formula; space group; system; theory; remark; result; experimental value
RuRh; P2/m; +2.25% biaxial strain in the (010) plane, other dimensions held; PET-OMAD-S (machine-learned potential); -; "strain energy 29.20 meV per atom; average in-plane stress (tensile positive) 14.53 GPa"; -
HfSnO4; Cmmm, #65; -; DFT (PBEsol); -; "lowest ω_opt(Γ) (< 0 if imaginary) 119.2 cm-1; average electronic part of the relative permittivity 4.522; direction-averaged n(0) 2.127"; -
TiNbCN; P4/mmm, #123; -; DFT (PBEsol); -; lowest ω_opt(Γ) (< 0 if imaginary) 235.1 cm-1; -
SnSi2; Fm-3m, #225; -; PET-OMat-S (machine-learned potential); -; volume 24 Å³ per atom; -
BaCaTi2O6; P4/mmm, #123; at p = 8 GPa; GLLB-SC; -; electron band mass 0.72 m_e; -
GaAlB3N5; R3m; -0.75% biaxial strain in the (11-20) plane; PET-OMat-S (machine-learned potential); -; volume 8 Å³ per atom; -
TiVO4; Cmmm; -1% uniaxial strain along [001]; DFT (PBEsol); -; "a-axis length 6.461 angstrom; cell parameter along the b axis 6.522 angstrom; unit cell dimension c 2.846 angstrom; mass per unit volume 4.509 g/cm3; mean nearest-neighbor separation 1.912 angstrom; distance from vanadium to the closest atom in its first coordination shell 1.902 angstrom"; -
MoSiC2; P3m1, #156; -; revTPSS; doubtful: it includes the strain energy of another functional's geometry; ΔEf 0.2 eV/atom; -
8H-ZnS; P63mc; +2.4% biaxial strain in the (0001) plane, other dimensions held; DFT (r2SCAN); -; "mean nearest-neighbor separation 2.357 angstrom; distance from zinc to the closest atom in its first coordination shell 2.356 angstrom; distance from Zn to its farthest first-shell neighbor 2.377 angstrom"; -
SiGe7; P-43m, #215; (001) biaxial strain, ε = -1%; GFN1-xTB (tight binding); -; computed smallest direct gap 0.214 eV; -
PbCl2; P3m1; -; r2SCAN+rVV10; -; "mass per unit volume 5.081 g/cm3; mean nearest-neighbor separation 2.910 angstrom; a-axis length 4.385 angstrom; unit cell dimension c 16.37 angstrom; mean bond length between the Cl site and its 3 nearest neighbours 2.912 angstrom"; PbCl2 (Pnma): density = 5.85 g/cm³ (293 K)
TaW2Mo2C5; P3m1, #156; 7% unlike-species pairs, P3m1 ordering; DFT (PBEsol); -; density of electronic states g(E) within roughly 0.4 eV on either side of the Fermi level 0.296 states/eV per atom; -
LaRh2As2; P4/nmm, #129; -; LAK; -; density of electronic states g(E) within roughly 0.2 eV on either side of the Fermi level 0.605 states/eV per atom; -
Nb3CrN4; Imm2, #44; -1.5% equibiaxial strain in (010), other strain components zero; DFT (PBEsol); -; "Fermi-level density of states 0.355 states/eV per atom; strain energy 11.53 meV per atom; average in-plane stress (tensile positive) -12.73 GPa"; -
Mn3CdO6; Cmmm; -; DFT (r2SCAN); -; net spin moment 1.0 μB/atom; -
Al4AsSb3; Amm2, #38; -; PBEsol+D3; -; hole effective mass mh* harmonically averaged over directions 0.186 m_e; -
B4 MgSe; -; -; DFT (r2SCAN); -; bulk modulus B0 50 GPa; MgSe (Fm-3m): bulk modulus = 62.8 GPa (powder, energy-dispersive X-ray diffraction under pressure)
SrZnSn2O6; P4/mmm, #123; -; rigid-ion Morse (force field); -; "C44 73.22 GPa; Poisson's ratio from the Hill-averaged bulk and shear moduli 0.261; longitudinal acoustic velocity (polycrystalline average) 6.606 km/s; isotropic aggregate VS 3.759 km/s; ΘD (elastic) 526.8 K"; -
Li2CdMn3O8; R-3m, #166; -; MACE-MPA-0 (machine-learned potential); -; bulk modulus B0 93 GPa; -
CuZnO2; P-6m2, #187; -; DFT (PBEsol); -; "density of electronic states g(E) within roughly 0.2 eV on either side of the Fermi level 0.519 states/eV per atom; mean carrier speed at the Fermi energy 2.898 10⁵ m/s; maximum local spin moment 0.037 μB"; -
TaNbAsP; Imm2, #44; -; rSCAN; doubtful; mean carrier speed at the Fermi energy 3.287 10⁵ m/s; -
PtNiSi2; Pmn21, #31; uniaxial [010] strain of -0.75%; RPBE; -; density of electronic states g(E) within roughly 0.2 eV on either side of the Fermi level 0.274 states/eV per atom; -
Zr2SSe3; -; sheet; DFT (r2SCAN); -; hole effective mass mh* harmonically averaged over directions 0.229 m_e; -
RuNiGe2; P21, #4; (010) biaxial strain, ε = -0.8%; DFT (PBEsol); -; "strain energy 1.553 meV per atom; average in-plane stress (tensile positive) -2.266 GPa"; -
TaW3S8; Pmm2, #25; (010) biaxial strain, ε = -2%; DFT (LDA); -; computed bandgap 0.0 eV; -
BaMgSe2; R-3m; at 4 GPa; PBE+D4; -; volume 26 Å³ per atom; -
tetragonal CsO2; -; at p = 2 GPa; DFT (PBE); -; "a-axis length 4.322 angstrom; unit cell dimension c 7.168 angstrom; mass per unit volume 4.089 g/cm3; mean nearest-neighbor separation 1.869 angstrom; distance from cesium to the closest atom in its first coordination shell 2.910 angstrom; distance from Cs to its farthest first-shell neighbor 3.130 angstrom"; "CsO2 (C11, CaC2 type, I4/mmm) at ambient pressure: a = 6.25 Å (face-centred tetragonal cell); CsO2 (tetragonal, I4/mmm) at ambient pressure: density = 3.8 g/cm³ (X-ray density, powder X-ray diffraction)"
Ni9Pt2Mn; P4/mmm; -; DFT (PBEsol); doubtful: it includes the strain energy of another functional's geometry; ΔEf 0.0 eV/atom; -
O3-NaCoO2; -; at p = 15 GPa; DFT (PBE); -; volume change -8.551 %; -
MgHgHF3; Cmcm, #63; -; DFT (PBEsol); -; hole effective mass mh* harmonically averaged over directions 2.006 m_e; -
Li2ZrWO6; R3, #146; -; DFT (PBE); -; volume 11 Å³ per atom; -
Pt2SeTe3; P1, #1; -; rev-vdW-DF2; -; volume 25 Å³ per atom; -